DFT results

crystal; space group; system; theory; remark; calculated electronic band gap [eV]; experiment
Ti3S4Te2; P-3m1; -2.25% biaxial strain in the (0001) plane; sX-LDA; -; 0.0; -
monoclinic As1 O6 P2 Tl1; P21; -; hybrid DFT (HSE06); -; 4.8; -
triclinic C4H6Cl10Ge4; P-1; +0.5% uniaxial deformation along [010]; MS0; -; 4.6; -
orthorhombic lead metasilicate; Amm2; -; WC; -; 1.3; -
Fe2NiPd; P4/nmm; -; DFT (LDA); -; 0.0; -
Mn3Ir; Pm-3m; -; BEEF-vdW; -; 0.0; band gap = 0 eV (L12 (AuCu3 type), metallic, no gap)
monoclinic Mo4 Nb1 W2; C2/m; P = 4 GPa; r²SCAN+rVV10; -; 0.0; -
monoclinic C38H22; P21/c; -; DD-RSH-CAM; -; 2.7; -
SiN2; Pa-3; +1.2% uniaxial strain along [001]; mBEEF; -; 5.8; -
monoclinic calcium selenite; P21/c; biaxial ε∥ = -1.5%, (010) plane; hybrid DFT (HSE06); -; 5.8; -
tetragonal K1 La1 O6 Sn2; I-42m; biaxial ε∥ = -1%, (001) plane; HSE06@PBE; -; 3.5; -
tetragonal Nb3 Se2; I4/mmm; biaxial ε∥ = +2%, (001) plane; SOGGA; -; 0.0; -
trigonal Al4 As5 In2 Sb1; P3m1; biaxial ε∥ = -0.5%, (0001) plane; hybrid DFT (HSE06); -; 1.2; -
orthorhombic Al6 Mo1 Ru2; Fmmm; -; rVV10; -; 0.0; -
C10H6N2O4; P-1; at 1.5 GPa; DD-RSH-CAM; -; 3.8; -
orthorhombic In1 Sc2 Zn5; Amm2; -; WC; -; 0.0; -
HfSn4Se10; P-3m1; -4.5% uniaxial strain along [1-100]; HSE06+D3; -; 0.7; -
monoclinic bismuth telluride; C2/m; P = 1 GPa; rev-vdW-DF2; -; 0.0; Bi2Te3 (rhombohedral tetradymite, R-3m) at ambient pressure: band gap = 0.15 eV (spectroscopy)
tetragonal Ba2 Mg1 N2; I4/mmm; -; rSCAN; doubtful: the gap is so narrow that the bands may be crossed or inverted; 0.1; -
CS2; Pbcn; at 1.5 GPa; DFT (LDA); -; 2.4; -
monoclinic Pt5 S1; C2/m; -; HISS; -; 0.0; -
orthorhombic Al3 In2 P4 Sb1; Imm2; -; hybrid DFT (HSE06); -; 1.7; -
hexagonal Co4 Cu1 Pd1; P-6; -; PBEsol+SOC; -; 0.0; -
trigonal Re2 S7 Se1 Sn2; P3m1; -; optB86b-vdW; -; 0.0; -